DFT results

| crystal | space group | system | method | result | measured |
|---|---|---|---|---|---|
| Ta2VMnFe2Sb3 | P3m1 | double counting: fixed, bands: r2scan, kelvin: 600 | r2SCAN+DMFT at 600 K with a fixed double counting | magnetic ions' share of the states at the poorer edge of the gap by DMFT, taken as 0 if there is no gap or a wide band sets it 0.00 % | - |
| SrCuScF6 | P-1 | - | r²SCAN | volume 13 Å³/atom | - |
| hexacelsian (barium aluminum silicate) | P-3 | - | r2SCAN+rVV10 | volume 14 Å³/atom | BaAl2Si2O8 (P21/c): volume 14.35 Å³/atom (diffraction) |
| Ti2RuO6 | P-421m | - | r²SCAN | formation energy -2.6 eV/atom | - |
| HgP2 | P-3m1 | - | HSE06 | calculated least direct gap 0.52 eV | - |
| ZnSnO | P3m1 | - | r2SCAN+rVV10 | density 6.59 g/cm³; energy above competing phases 71 meV/atom; cohesive energy 3.70 eV/atom; states at Fermi level 0.15 per eV per atom | - |
| Ag4CdFe2SnO8 | C2/m | - | r²SCAN | bulk modulus 130 GPa | - |
| Y2MgO4 | P-3m1 | - | r²SCAN | density 4.87 g/cm³; cohesive energy 6.58 eV/atom | - |
| Cu2MgGeSe4 | I-4 | (121) surface plane | r2SCAN+rVV10 | surface energy 0.6 J/m2 | - |
| Cr3BC | Pnma | - | r²SCAN | volume 9 Å³/atom | - |
| NaAgSiF6 | P321 | - | r²SCAN | density 3.64 g/cm³; energy above competing phases 24 meV/atom; cohesive energy 4.43 eV/atom | - |
| Rb2TiIr3O12 | R-3m | - | r2SCAN, by a search for non-collinear orders | net moment with spins free to turn 0.00 μB per formula unit | - |
| BiCuInSe4 | R-3m | - | r2SCAN+rVV10 | volume 26 Å³/atom | - |
| Mo2SiO6 | P21 | - | r²SCAN | volume 12 Å³/atom | - |
| Ni2VO3(AsO4) | Cc | - | r2SCAN+U | formation energy -1.7 eV/atom | - |
| Fe4Rh3Pd | P4/nmm | - | r²SCAN | density 9.83 g/cm³; energy above competing phases 11 meV/atom; cohesive energy 5.09 eV/atom; states at Fermi level 0.74 per eV per atom | - |
| FeHfTe2 | P3m1 | - | r²SCAN | shear modulus 14 GPa; Young's modulus 35 GPa | - |
| Tl5Y3S12 | C2/m | - | r²SCAN | largest atomic moment 0.17 μB; magnetisation 0.00 T; lead of parallel spins over the best other order -17 meV per magnetic atom | - |
| Mo3TcC2 | Pc | - | r²SCAN | formation energy -0.1 eV/atom | - |
| RuTaO5 | P-1 | - | r2SCAN+rVV10 | volume 11 Å³/atom | - |
| BeBPO4F2 | Fdd2 | - | r2SCAN0 | calculated least direct gap 9.95 eV; density 2.53 g/cm³; energy above competing phases 74 meV/atom | - |
| YNb3C3 | Cm | - | GGA-PBEsol | formation energy -0.6 eV/atom | - |
| Cr2SnBi4 | P-3m1 | - | r2SCAN+rVV10 | largest atomic moment 2.94 μB | - |
| FePTe | P21/c | - | r²SCAN | formation energy -0.2 eV/atom | - |